Calculated properties

GeSi3C4 (P3m1) (uniaxially strained by -0.75% along [0001]) was studied in PET-OMat-S+D3(BJ) (machine-learned potential), where its average volume per atom equals 10.6 Å³/atom.
Zn2HgCd2S5 (Cm) (uniaxially strained by +1% along [010], zero transverse strain) was studied in PW91, where its theoretical bandgap energy equals 1.04 eV.
Within PBE, Nb3RuO8 (Immm) (in the HfNb3O8 lattice) is found to have a D(E) averaged from about 0.4 eV below to about 0.4 eV above EF of 0.350 states/eV per atom.
Cu2NiCo (P4mm) was studied in RPBE (remark: doubtful: it includes the strain energy of another functional's geometry), where its formation enthalpy equals 0.10 eV atom⁻¹.
Within PBEsol, W4TaZrN6 (P3m1) (ε_biax = +0.5% in the (0001) plane) (remark: doubtful) is found to have an elastic strain energy of 0.783 meV/atom.
PrOCl (P4/nmm) (ε_biax = +1.5% in the (001) plane) was studied in LDA, where its net magnetic moment μ equals 0.67 μB per atom.
Within PET-OMat-S (machine-learned potential), spinel Cr2FeS4 (ε_biax = -1.5% in the (001) plane) (remark: not the ground state) is found to have an average volume per atom of 17.4 Å³/atom. Experiment gives unstrained Cr2FeS4 (Fd-3m) a volume of 17.85 Å³/atom (diffraction).
Within PBEsol, AlCo4Si (P-6m2) is found to have a D(E) averaged from about 0.2 eV below to about 0.2 eV above EF of 1.288 states/eV per atom and a maximum site-projected spin moment of 0.000 Bohr magnetons.
YGaBN3 (P3m1) was studied in PBEsol, where its conduction-band effective mass equals 0.23 m_e.
scheelite WSrO4 (uniaxially strained by +3.6% along [001], zero transverse strain) was studied in mBJ, where its hole conductivity effective mass (directional harmonic mean) equals 3.175 m_e.
Within PBE, SnPbSTe (R3m) (ε_biax = +1.2% in the (0001) plane) is found to have an average volume per atom of 30.6 Å³/atom.
Within PBEsol, rock-salt YSb is found to have an a of 6.116 Å, a mass per unit volume of 6.116 g/cm^3 and a mean nearest-neighbour distance of 3.058 Å. As measured, YSb (Fm-3m) has a = 6.165 Å (diffraction) and a density of 5.97 g/cm³ (cubic).
Within PET-OMat-S (machine-learned potential), AlGaInSb3 (Imm2) (ε_biax = -1% in the (100) plane) is found to have an elastic strain energy of 1.791 meV/atom and a ⟨σ∥⟩ (tension positive) of -0.887 GPa.
Within vdW-DF-C09, Ga2Hg2Mn (Fmmm) (in the MnHg2Sn2 lattice) is found to have a D(E) averaged from about 0.2 eV below to about 0.2 eV above EF of 0.479 states/eV per atom, a spin polarization near EF of -52.81 % and a maximum site-projected spin moment of 1.789 Bohr magnetons.
SnMg2SiN4 (I-4) (+3% equibiaxial strain in (001), other strain components zero) was studied in PBEsol, where its mean nearest-neighbour distance equals 1.918 Å, its d_min(Mg–first shell) equals 2.128 Å and its maximum first-shell Mg–neighbour separation r_max equals 2.180 Å.
SiO2 (C2/c) was studied in PBE, where its a equals 8.951 Å, its b lattice parameter equals 5.002 Å, its cell length c equals 8.983 Å, its mass per unit volume equals 2.141 g/cm^3, its mean nearest-neighbour distance equals 1.631 Å and its ∠(a, c) of the conventional cell equals 112.0 degrees. In experiments on SiO2 (amorphous, fused quartz), the density is 2200 kg/m³ (298 K).
PbInNa2 (F-43m) was studied in PBE (remark: doubtful), where its lowest zone-centre optic mode frequency (negative when imaginary) equals -70.79 1/cm.
rock-salt YSe (Fm-3m) was studied in PW91, where its D(E) averaged from about 0.2 eV below to about 0.2 eV above EF equals 0.520 states/eV per atom, its avg. Fermi velocity vF equals 8.123 10⁵ m/s, its shear modulus (VRH average) equals 32.69 GPa, its E_VRH equals 86.30 GPa, its C11 equals 195.8 GPa and its C12 equals 21.88 GPa.
CdZnSe2 (P3m1) (on the lattice of CdZnS2) was studied in PBE (remark: without LO-TO splitting), where its top zone-centre optical mode equals 249 1/cm.
Sn4Mn6HfGe2 (P6/mmm) was studied in optB86b-vdW, where its net magnetic moment μ equals 0.94 μB per atom.
Within rev-vdW-DF2, PbCdSSe (R3m) is found to have an average volume per atom of 25.4 Å³/atom.
C15 Al2Y (P = 0.5 GPa) was studied in PBEsol, where its D(E) averaged from about 0.2 eV below to about 0.2 eV above EF equals 0.612 states/eV per atom.
Zn4S3Te (Cm) (ε_biax = -1% in the (001) plane) was studied in PBE, where its elastic strain energy equals 1.404 meV/atom and its ⟨σ∥⟩ (tension positive) equals -1.077 GPa.
Within SevenNet-l3i5 (machine-learned potential), Ir3Fe (Pm-3m) is found to have a shear modulus (VRH average) of 140.0 GPa, an E_VRH of 361.0 GPa, a C11 of 406.7 GPa, a C12 of 225.9 GPa, a C44 of 187.6 GPa and a Poisson's ratio νH in the Hill approximation of 0.290.
Sn3GeO8 (Immm) (+1.5% equibiaxial strain in (100), other strain components zero) was studied in TPSS, where its conduction-band effective mass equals 0.18 m_e.
Within PBEsol, a sheet of Ge2SSe is found to have a hole conductivity effective mass (directional harmonic mean) of 0.325 m_e.
Within PBE+rVV10L, PtTe (R-3m) (ε_biax = -1% in the (0001) plane) is found to have a theoretical bandgap energy of 0.00 eV. When unstrained PtTe (R-3m) is measured, the band gap is 0 eV (a metal, no gap).
Within MACE-MPA-0 (machine-learned potential), Hg2Th (P63/mmc) (ε_biax = -2.4% in the (10-10) plane) is found to have an elastic strain energy of 10.58 meV/atom and a ⟨σ∥⟩ (tension positive) of -2.821 GPa.
Within PBEsol, Al (Im-3m) is found to have an a of 3.214 Å, a mass per unit volume of 2.700 g/cm^3 and a mean nearest-neighbour distance of 2.783 Å. Experiment gives Al (phase not stated) a density of 2.7 g/cm³ (4.2 K, 99.7% purity).
Within PBE, Mn3S2Te (P3m1) (remark: not the ground state) is found to have a mass per unit volume of 3.953 g/cm^3, a mean nearest-neighbour distance of 2.471 Å, an a of 4.096 Å, a cell length c of 10.31 Å and a mean distance between the manganese site and the 4 closest atoms of 2.541 Å.
Within PET-OMat-S (machine-learned potential), ZrCaSi2 (Amm2) (ε_biax = +2% in the (001) plane) is found to have an average volume per atom of 20.7 Å³/atom.
TiO2 (P6222) (-4.5% equibiaxial strain in (11-20), other strain components zero) was studied in GFN1-xTB (tight binding), where its elastic strain energy equals 30.52 meV/atom and its ⟨σ∥⟩ (tension positive) equals -6.826 GPa.